When HfNb6Mo2(201) in C2/m, no. 12 is calculated with r2SCAN, the work function is 3.9 eV. We ran r2SCAN on Sc4Bi3Se in R-3m, no. 166 and found that its volume is 25 Å³/atom. We ran r2SCAN on CaPtZn(112) in Pnma, no. 62 and found that its work function is 3.5 eV. We ran r2SCAN on Th2Fe3B6 in Cmmm, no. 65 (spin polarisation off) and found that its density is 9.32 g/cm³, its cohesive energy is 6.06 eV/atom and its states at Fermi level is 0.695 per eV per atom. We ran r2SCAN on wolframite-type indium orthoniobate and found that its computed band gap is 3.8 eV. We ran GW (G0W0@r2SCAN) on cubic aluminum monophosphide (start: r²SCAN) and found that its computed band gap is 2.7 eV. In the lab, AlP (F-43m) shows a band gap of 2.45 eV (300 K). We ran r2SCAN on CuGeAsTe in Pmn2_1, no. 31 and found that its net moment is 0.0 μB/atom. We ran r2SCAN on SrPtIn4 in Cmcm, no. 63 and found that its net moment is 0.0 μB/atom. When CaGaP(110) in P4/nmm, no. 129 is calculated with r2SCAN, the surface energy is 0.4 J/m2. When Pt9Ag17Sb(11-20) in R3m, no. 160 is calculated with r2SCAN, the work function is 4.5 eV. When SrMg9Pt2 in I41/amd is calculated with PBEsol, the shear modulus is 19 GPa and the Young's modulus is 51 GPa. We ran HSE06 on SrSeO4 in P21/c and found that its computed least direct gap is 6.07 eV, its computed band gap with spin-orbit coupling is 6.07 eV, its density is 4.31 g/cm³ and its energy above competing phases is -137 meV/atom. Measurements on SrSeO4 (P21/c) find a density of 4.25 g/cm³. We ran r2SCAN+rVV10 on CeTe2S in Cmcm and found that its volume is 28 Å³/atom. When Pd(IO3)2 (palladium(II) iodate) in Pbca, no. 61 is calculated with r2SCAN+rVV10, the volume is 14 Å³/atom. Experiment gives it a volume of 14.76 Å³/atom (293 K, diffraction). We ran r2SCAN on Ti5NbC3(021) in C2/m, no. 12 and found that its surface energy is 2.8 J/m2. When fluorite-type nickel disilicide(331) (spin polarisation off) is calculated with r2SCAN, the surface energy is 1.2 J/m2.